Calculated properties

- TlCuAu<sub>2</sub>S<sub>2</sub> in C2/m: HSE06 theoretical minimum direct energy gap 1.70 eV, density 7.47 g/cm³, ΔE vs. competing phases 18 meV atom⁻¹
- Mo<sub>2</sub>CrP in I-42m: PBE formation energy from the elements -0.30 eV per atom
- Nd<sub>4</sub>N<sub>2</sub>Se<sub>3</sub> in C2/c: r2SCAN average volume per atom 24.1 Å³ per atom [experimental value: volume = 23.47 Å³/atom (diffraction)]
- cubic cobalt diselenide in Pa-3: r2SCAN density 7.07 g/cm³, ΔE vs. competing phases 10 meV atom⁻¹, cohesion energy 3.59 eV per atom, electronic DOS g(E<sub>F</sub>) 0.26 per eV per atom [experimental value: density = 7.1618 g/cm³ (300 K)]
- Zr7Mn2Te2 in Imm2: r2SCAN bulk modulus K 96 GPa
- LaBiN<sub>2</sub> in C2/c: r2SCAN formation energy from the elements -0.53 eV per atom
- Ge<sub>5</sub>Sb<sub>2</sub>Te<sub>5</sub> in Cm: r2SCAN+D4 formation energy from the elements -0.02 eV per atom
- OsVO4 in I41md: r2SCAN magnetization M 0.00 μB per atom
- LiRe<sub>4</sub>O<sub>12</sub> in I4/mmm: r2SCAN formation energy from the elements -1.80 eV per atom
- B1 magnesium monosulfide: GW (G0W0 from r2SCAN) theoretical E<sub>gap</sub> 4.86 eV
- UNi<sub>2</sub>B<sub>2</sub> in Pmma: r2SCAN density 10.95 g/cm³, cohesion energy 5.79 eV per atom, electronic DOS g(E<sub>F</sub>) 0.594 per eV per atom
- Ca2AlTaO6 in P21/c: r2SCAN shear modulus μ 112.8 GPa, Young's modulus of elasticity 283 GPa
- LaAuZnGe in Cmcm: r2SCAN bulk modulus K 87 GPa
- BaCaCu in P2<sub>1</sub>/m: r2SCAN formation energy from the elements -0.03 eV per atom
- NaMo2O4 in Pnma: r2SCAN+rVV10 average volume per atom 10.3 Å³ per atom
- Zr<sub>3</sub>OsC in P4/mmm: r2SCAN formation energy from the elements -0.61 eV per atom
- Cs2KTiF6 in Immm: r2SCAN+U (remark: the magnetic order is undecided) maximum magnetic moment on an individual atom 0.72 μ_B, magnetisation μ<sub>0M</sub> 0.06 T, energy change from FM to the most stable non-FM ordering 0.0 meV per magnetic atom
- EuAlSiN<sub>3</sub> in Cc: r2SCAN+U, with Eu²⁺ and U = 5 eV position of the lowest unoccupied 4f level (r2SCAN+U) 10.5 eV, highest filled 4f level in r2SCAN+U 0.5 eV
- FeTaV<sub>2</sub>O<sub>8</sub> in P2/m: r2SCAN+U (remark: the magnetic order is undecided) maximum magnetic moment on an individual atom 3.98 μ_B, magnetisation μ<sub>0M</sub> 0.28 T, energy change from FM to the most stable non-FM ordering -12 meV per magnetic atom
- LiFeAlSi in F-43m: r2SCAN average volume per atom 11.9 Å³ per atom
- LuPt<sub>4</sub>Al in I4/mmm: r2SCAN formation energy from the elements -1.15 eV per atom
- cadmium thiogermanate in Cc: HSEsol magnetization M 0.00 μB per atom
- aluminum orthoarsenate in Cmmm: PBE bulk modulus K 200 GPa [experimental value: AlAsO4 (trigonal, P3121): bulk modulus = 36 GPa]
- Cs2TlMoF6 in Fm-3m: r2SCAN density 5.44 g/cm³, ΔE vs. competing phases -21 meV atom⁻¹, cohesion energy 4.13 eV per atom [experimental value: density = 5.32 g/cm³ (elpasolite, powder)]
- LiMg<sub>2</sub>MnTe<sub>4</sub> in I-42m: PBE formation energy from the elements -0.59 eV per atom
- GdNi<sub>2</sub>As<sub>2</sub> in I4/mmm: r2SCAN maximum magnetic moment on an individual atom 7.07 μ_B, magnetisation μ<sub>0M</sub> 0.00 T, unsigned degree of spin polarisation at E<sub>F</sub> 0.0 %, energy change from FM to the most stable non-FM ordering -5 meV per magnetic atom
- HfAuAl in P4<sub>1</sub>22, ISPIN = 1: r2SCAN bulk modulus K 151 GPa
- CrSbF<sub>8</sub> in C2/c: r2SCAN+U density 3.14 g/cm³, ΔE vs. competing phases 29 meV atom⁻¹
- hexagonal copper(I) ferrite: r2SCAN average volume per atom 11.3 Å³ per atom [experimental value: volume = 11.42 Å³/atom (diffraction)]
- SiHCl<sub>3</sub> in Pnma: HSE06 theoretical E<sub>gap</sub> 7.51 eV
- KFeN in P4/nmm: r2SCAN+rVV10 density 3.06 g/cm³, cohesion energy 3.66 eV per atom, electronic DOS g(E<sub>F</sub>) 0.374 per eV per atom
- Pt<sub>2</sub>TiGa in P6<sub>3</sub>/mmc: r2SCAN formation energy from the elements -0.90 eV per atom